Simulation summary

With TPSSh, we obtain for alpha-AgGaO2 (space group No. 166) (+1.5% (0001) biaxial strain) a calculated smallest direct gap of 2.778 eV, an energy relative to the unstrained cell of 4.548 meV/atom and a mean in-plane stress, positive in tension of 4.317 GPa. In the lab, unstrained AgGaO2 (Pna21) shows a band gap of 2.19 eV (powder).
Calculations on Ca2Si3O8 (space group No. 12) (-0.5% (001) biaxial strain) with r²SCAN yield a median energy of the optical transitions of 13.23 eV, an energy relative to the unstrained cell of 0.517 meV/atom and a mean in-plane stress, positive in tension of -1.267 GPa.
With GGA-PBEsol, we obtain for Pb2H3I (space group No. 164) a lowest optical phonon at the zone centre (negative if imaginary) of -527.0 cm⁻¹, a reflectance at 589 nm of 41.01 %, a refractive index at 589 nm of 4.280, an extinction coefficient at 589 nm of 1.068, a refractive index at 193 nm of 1.045 and an extinction coefficient at 193 nm of 1.886.
With r²SCAN, we obtain for Ga2Al4N3P3 (space group No. 8) (ε_biax = +2% in the (100) plane, all other strains zero) an energy relative to the unstrained cell of 11.04 meV/atom and a mean in-plane stress, positive in tension of 5.718 GPa.
With PBEsol+D3(BJ), we obtain for MgCdHg4Zn2Te8 (space group No. 8) (remark: doubtful: it includes the strain energy of another functional's geometry) a formation energy of -0.15 eV per atom.
With OFR2, we obtain for the dysprosium cobalt boride DyCo3B2 (space group No. 191) (remark: doubtful) a density of states within about 0.2 eV of the Fermi level of 0.606 states/eV per atom.
Calculations on SnAg2SbBi2 (space group No. 8) with rev-vdW-DF2 (remark: doubtful: it includes the strain energy of another functional's geometry) yield a formation energy of 0.12 eV per atom.
With r²SCAN, we obtain for BaAs3 (space group P21/c) (remark: doubtful) a mean electron effective mass of 0.63 electron masses.
With HSE, we obtain for Ag2CdSiSe3Te (space group No. 8) (1.5 GPa) a mean electron effective mass of 0.14 electron masses.
With r²SCAN, we obtain for Ba5Hf4O13 (space group I4/mmm) (-1% uniaxial strain along [001]) a mean electron effective mass of 0.51 electron masses.
With HSE06+D3, we obtain for C6H6N4O2 (space group No. 2) (6 GPa) a volume of 7.6 Å³ per atom. As measured, C6H6N4O2 (P-1) at ambient pressure has a volume of 9.31 Å³/atom (153 K, diffraction).
Calculations on the La-Mg-Ga compound LaMgGa4 (space group No. 191) with DFT-LDA (remark: doubtful) yield a density of states within about 0.2 eV of the Fermi level of 0.399 states/eV per atom.
Calculations on Sb8SeS5Te6 (space group No. 6) with vdW-DF-cx yield a calculated band gap of 0.19 eV.
With r²SCAN, we obtain for fergusonite LuTaO4 (space group No. 15) (ε_biax = +1% in the (001) plane, all other strains zero) (remark: doubtful) a mean electron effective mass of 1.51 electron masses.
With r²SCAN, we obtain for In2Ga2AsSb3 (space group No. 166) an elastic constant C44 of 31.76 GPa, a Poisson's ratio (Hill average) of 0.314, a longitudinal speed of sound in a polycrystal of 3.747 km/s, a transverse speed of sound in a polycrystal of 1.953 km/s and an elastic Debye temperature of 223.6 K.
Calculations on the Co-Ni-Ir compound Co4Ni3Ir (space group No. 10) with PBEsol+SOC yield a net magnetic moment of 1.09 μB per atom.
Calculations on Sb2CuTe4 (space group P3m1) (on the lattice of Sb2AgTe4) with r2SCAN+rVV10 yield a density of states within about 0.2 eV of the Fermi level of 0.450 states/eV per atom.
Calculations on Xe (space group No. 194) (-1.2% (0001) biaxial strain) with HSE06+D3 yield a calculated band gap of 7.37 eV. Experimentally, unstrained Xe (Fm-3m) has a band gap of 9.33 eV (limit of the j=3/2 exciton series).
With HSE, we obtain for Mo2Ru7Co (space group P3m1) a net magnetic moment of 0.20 μB per atom.
With HSE, we obtain for WO2Br2 (space group No. 123) a calculated smallest direct gap of 1.000 eV.
With HSE, we obtain for the V-Hg compound VHg (space group No. 11) a mean Fermi velocity of 6.225 10⁵ m/s.
Calculations on CoSe2 (space group C2/m) (at 6 GPa) with HISS yield a density of states within about 0.2 eV of the Fermi level of 0.138 states/eV per atom.
Calculations on Sc4Sb3Se (space group No. 65) (+0.5% (001) biaxial strain) with r²SCAN yield a density of states within about 0.2 eV of the Fermi level of 0.300 states/eV per atom, an energy relative to the unstrained cell of 0.466 meV/atom and a mean in-plane stress, positive in tension of 0.694 GPa.
With GGA-PBEsol, we obtain for the Ti-Ni compound TiNi3 (space group No. 11) a volume of 11.3 Å³ per atom. Experiment gives TiNi3 (P63/mmc) a volume of 11.67 Å³/atom (diffraction).